Calculated properties

[DFT-PBEsol] Ag₂CO₃ [P2₁/m]: a = 3.141 Å, lattice constant b = 9.585 Å, lattice constant c = 4.948 Å [experiment: a = 4.852, b = 9.553, c = 3.255 Å (diffraction structure refinement, on the paper's own axes)]